formula	space group	case	expt.	method	remark	CBM effective mass [mₑ]
Ca₂MgC₃N₆	C2/m	-	-	GLLB-SC	-	0.63
vacancy-ordered double perovskite rubidium hexachlorostannate	-	-	-	DFT (PBEsol)	-	0.47
KZnAs	P6̄m2	-	-	WC	doubtful: the gap is so narrow that the bands may be inverted	0.04
rock-salt NaCl	Fm3̄m	pressure: 2 GPa	-	PBE+D3(BJ)	-	0.39
rutile-type silicon dioxide	-	-1.2% [110] uniaxial strain	SiO2 (amorphous): electron mass = 0.5 m_e (film, tunnelling effective mass, thermally grown thin oxide, Fowler-Nordheim tunnelling)	AM05	-	0.53
3C-SiC	F-43m	-2.4% biaxial strain in the (001) plane	unstrained SiC (zincblende, F-43m): electron mass = 0.31 m_e	DFT-LDA	-	0.29
rock-salt calcium selenide	-	pressure: 1.5 GPa	-	DFT (r2SCAN)	-	0.39
α-alane (AlH₃)	-	pressure: 15 GPa	-	GLLB-SC	-	0.37
Ag₂SiO₃ (silver metasilicate)	Cmcm	-	-	DFT (PBEsol)	-	0.67
cubic zinc telluride	-	-	electron mass = 0.13 m_e	LAK	-	0.11
tetragonal CsAuI3 perovskite	I4/mmm	-	-	DFT (PBEsol)	-	0.15
rock-salt lead(II) selenide	Fm3̄m	-	electron mass = 0.3 m_e (NaCl type, 300 K, density-of-states)	DFT (PBE)	-	0.12